Simulation summary

| Formula | Space group | System | observed | Theory | Remark | Highest optical phonon frequency at Γ [cm-1] |
|---|---|---|---|---|---|---|
| TaWMoP3 | P-6 | - | - | PET-OMAD-S (machine-learned potential) | without LO-TO splitting | 403 |
| intermetallic CaPb₃ | Pm-3m | - | - | PBE+D3(BJ) | without LO-TO splitting | 155 |
| titanium niobium silicide (TiNbSi) | P3m1 | - | - | PET-MAD-S 1.6 (machine-learned potential) | without LO-TO splitting | 405 |
| MgLi2In | Fm-3m | - | - | PBEsol | without LO-TO splitting | 338 |
| cubic SrCl₂ | - | at 0.5 GPa | - | PET-OMAD-S (machine-learned potential) | without LO-TO splitting | 182 |
| C | Fd-3m | at 5 GPa | C (diamond, Fd-3m) at ambient pressure: highest zone-centre phonon = 1332 cm⁻¹ (single crystal, T2g, Raman) | PBEsol | without LO-TO splitting | 1324 |
| intermetallic Pt₂CuAg | P4/mmm | - | - | PBEsol | without LO-TO splitting | 215 |
| lithium gold germanide (Li₂AuGe) | F-43m | - | - | PET-OMAD-S (machine-learned potential) | without LO-TO splitting | 385 |
| hcp Cd | P63/mmc | - | - | PBEsol | without LO-TO splitting | 104 |
| half-Heusler TiIrSb | F-43m | - | - | PBEsol | without LO-TO splitting | 229 |
| dolomite CaMgC₂O₆ | R-3 | - | highest zone-centre phonon = 1441 cm⁻¹ (295 K, Raman) | PBEsol | without LO-TO splitting | 1441 |
| BPS₄ | I-4 | - | - | PBEsol | without LO-TO splitting | 673 |
| intermetallic CoGa₃ | P4/mmm | - | - | PET-OMat-S (machine-learned potential) | without LO-TO splitting | 213 |
| Mo2CSi | P-6m2 | - | - | PBEsol | without LO-TO splitting | 609 |
| intermetallic CuPt | P-6m2 | - | - | PBEsol | without LO-TO splitting | 242 |
| HT-LiCoO₂ | - | +2.4% biaxial strain in the (0001) plane | unstrained LiCoO2 (R-3m): highest zone-centre phonon = 594 cm⁻¹ (powder, Raman mapping) | PBEsol | without LO-TO splitting | 567 |
| CdCl2 | R-3m | at 6 GPa | - | PBE+D3(BJ) | without LO-TO splitting | 271 |
| Heusler ScCu2In | Fm-3m | - | - | PET-OMAD-S (machine-learned potential) | without LO-TO splitting | 234 |
| CsCl-type CsBr | Pm-3m | at 2 GPa | CsBr (Pm-3m) at ambient pressure: highest zone-centre phonon = 76.39 cm⁻¹ (measured phonon dispersion) | PET-OMAD-S (machine-learned potential) | without LO-TO splitting | 89 |
| WNbGeSi₃ | P4mm | - | - | r2SCAN | without LO-TO splitting | 415 |
| L12 LiAu₃ | - | - | - | PBEsol | without LO-TO splitting | 303 |
| Si₃HfCN₃ | P4mm | - | - | PBEsol | without LO-TO splitting | 860 |
| AlBP₂ | R3m | - | - | PBEsol | without LO-TO splitting | 707 |
| CdGeN₂ | R-3m | - | - | LDA | without LO-TO splitting | 611 |
| titanium molybdenum nitride (TiMoN) | I-4m2 | - | - | PBEsol | without LO-TO splitting | 670 |
| vanadium molybdenum carbide (VMoC) | I-4m2 | - | - | PBEsol | without LO-TO splitting | 800 |
| intermetallic RuPtAgGa | F-43m | - | - | rVV10 | without LO-TO splitting | 198 |
| intermetallic CuIr | P-3m1 | - | - | PBE | without LO-TO splitting | 232 |
| NiRhAl2 | P4/mmm | - | - | r2SCAN | without LO-TO splitting | 408 |
| intermetallic W₃Ag | Pm-3m | - | - | PBEsol | without LO-TO splitting | 214 |
| scheelite-type BaMoO4 | I41/a | at 6 GPa | BaMoO4 (I41/a) at ambient pressure: highest zone-centre phonon = 892 cm⁻¹ (spontaneous Raman) | PBEsol | without LO-TO splitting | 903 |
| MoSi2-type Ti2Pd | I4/mmm | - | - | r2SCAN | without LO-TO splitting | 317 |